First-principles data

Task: estimate the DFT (PBEsol) result for HgIn4As4Se (space group R3m, rhombohedral).
Answer: atomic volume 28.3 Å³ per atom

Task: estimate the evGW0@r²SCAN result for wurtzite beryllia (-1% uniaxial strain along [1-100]).
Answer: calculated bandgap 11.25 eV
Experiment gives unstrained BeO (P63mc) a band gap of 10.6 eV.

Task: estimate the r²SCAN+SOC result for Ga3AlAsN3 (space group Pm).
Answer: atomic volume 13.7 Å³ per atom

Task: estimate the DFT (r2SCAN) result for Y2TiNbSi2 (space group P-4m2, tetragonal) (remark: doubtful: two programs disagree under PBEsol).
Answer: electronic density of states near the Fermi level (within about 0.2 eV) 0.631 states/eV per atom, Drude plasma energy ħω_p averaged over directions 2.654 eV, unscreened plasma energy in the basal plane 3.028 eV, orientation-averaged ρλ product 22.16 10⁻¹⁶ Ω m², basal-plane resistivity scaling figure of merit (ρ0λ) 17.03 10⁻¹⁶ Ω m² and ρλ figure of merit for c-axis transport 55.80 10⁻¹⁶ Ω m²

Task: estimate the DFT (LDA) result for Y2O3 (space group R-3c).
Answer: atomic volume 13.8 Å³ per atom
When Y2O3 (Ia-3) is measured, the volume is 14.81 Å³/atom (diffraction).

Q: What does hybrid DFT (HSE06) give for InAlSTe (space group Pm) (-0.5% biaxial strain in the (001) plane)?
A: The calculated bandgap is 1.18 eV.

Q: What does PET-MAD-S 1.6 (machine-learned potential) give for ScMoC2 (space group P6_3/mmc, hexagonal)?
A: The second-order elastic constant C44 is 162.6 GPa, the Hill-averaged Poisson ratio is 0.251, the speed of sound (longitudinal, polycrystalline) is 8.443 km s⁻¹, the transverse sound velocity vt of the polycrystalline aggregate is 4.871 km s⁻¹ and the ΘD (elastic) is 722.5 K.

Q: What does DFT (PBEsol) give for Hg6STe5 (space group C222, orthorhombic)?
A: The formation energy from the elements is -0.15 eV atom⁻¹.

Q: What does DFT (PBEsol) give for Cs2GeCl5I (space group I4mm, tetragonal)?
A: The atomic volume is 31.9 Å³ per atom.

Q: What does DFT (r2SCAN) give for InGa3As2SbP (space group Pm) (remark: without LO-TO splitting)?
A: The highest optical phonon frequency at Γ is 323 1/cm.

Q: What does PBEsol+DMFT give for ScRhFeCd (space group I-4m2, tetragonal)?
A: The max. long-lived d moment (PM state) is 1.902 μ_B, the largest instantaneous d-shell magnetic moment is 2.305 μ_B and the mass enhancement m*/m is 3.462.

Q: What does DFT (LDA) give for TiAuIn (space group F-43m, cubic)?
A: The bulk modulus B is 132 GPa.